Simulation summary

crystal & symmetry & system & expt. & method & calculated energy gap [eV] \\
\hline
MgCd2O3 & P3m1 & (11-20) slab, slab thickness = 6.9 Å & - & HSE06@PBE & 2.36 \\
Bi2Sb2Se3Te3 & Pm & - & - & r2SCAN+D3(BJ) & 0.29 \\
Cs3HF2 & Immm & - & - & HSE06@PBE & 4.39 \\
K2HgO2 & I4/mmm & - & - & HSE06@PBE & 3.60 \\
HfPt3S3Te5 & - & sheet & - & DFT (PBE) & 0.00 \\
thortveitite-type yttrium disilicate & - & (110) slab, slab thickness = 16.3 Å & - & HSE06@PBE & 5.89 \\
Sc2InGaO6 & R3 & - & - & r2SCAN meta-GGA & 3.72 \\
TiGeS2Se2 & - & sheet & - & RPBE & 0.00 \\
zinc-blende gallium antimonide & - & (110) slab, slab thickness = 4.3 Å & bulk GaSb (zincblende, F-43m): band gap 0.75 eV (300 K, direct) & DFT-LDA & 0.87 \\
ZrTiO4 & P21/m & - & ZrTiO4 (alloy, Pbcn): band gap 3.65 eV (diffuse reflectance at room temperature) & SCAN & 3.92 \\
Na3Cl2I & P-3m1 & - & - & HSE06 hybrid DFT & 4.02 \\
ScAl3O6 & P-3m1 & (10-10) slab, slab thickness = 5.4 Å & - & HSE06 hybrid DFT & 4.63 \\
HgZn7Se7S & Pm & - & - & HSE06@PBE & 1.53 \\
InGaAlP3 & P3m1 & (11-20) slab, slab thickness = 8.0 Å & - & DFT (PBE) & 1.42 \\
W3NbC3 & Cm & - & - & DFT (PBEsol) & 0.00 \\
cesium chloride (CsCl) & - & (110) thin film, thickness ≈ 14 Å, F substituted for the outermost Cl & - & PBE0+D3(BJ)-ATM & 5.24 \\
LiNbO3-type zinc metatitanate & R3c & - & ZnTiO3 (R-3): band gap 3.1 eV & HSE06 hybrid DFT & 4.46 \\
GeSi5N8 & Pm & - & - & DFT-LDA & 3.92 \\
HfZrO4 & P21 & - & - & PBE0@PBE & 6.42 \\
orthorhombic germanium monosulfide & Pnma & - & band gap 1.65 eV (orthorhombic, direct) & HSE06 hybrid DFT & 1.74 \\
ScTlS2 & P63/mmc & (11-20) slab, slab thickness = 9.5 Å & bulk ScTlS2 (P63/mmc): band gap 1.51 eV (optical) & HSE06 hybrid DFT & 2.25 \\
ScInGaAlN4 & Pm & - & - & DFT (PBE) & 1.90 \\
TaVO5 & Pmc21 & - & - & DFT (PBEsol) & 0.85 \\
hafnium titanate (HfTiO4) & P21/m & (010) slab, slab thickness = 7.3 Å & HfTiO4 (orthorhombic, Pbcn): optical gap 3.42 eV (film, annealed, indirect allowed transition, XPS Hf:Ti 0.38:0.62, optical absorption) & HSEsol & 5.03 \\
In4ScAlN6 & P3m1 & - & - & HSE06 hybrid DFT & 1.72 \\
rock-salt barium sulfide & - & (110) slab, slab thickness = 17.8 Å & bulk BaS (Fm-3m): band gap 4.0 eV & PBE0@PBE & 3.37 \\
MoSTe & P63mc & - & - & DFT-LDA & 0.32 \\
Mg5ZnO6 & Cmmm & (010) slab, slab thickness = 6.3 Å & - & HSE06 hybrid DFT & 3.81 \\
CoNiAl2 & P21 & (100) slab, slab thickness = 13.7 Å & - & optB88-vdW & 0.00 \\
InGaAl2P4 & Pm & - & - & DFT (PBEsol) & 1.21 \\
CsCdI2Br & P4/mmm & - & - & HSE06 hybrid DFT & 0.87 \\
nickel(III) oxide (Ni2O3) & R-3c & (0001) slab, slab thickness = 4.4 Å & - & DFT (PBE) & 0.39 \\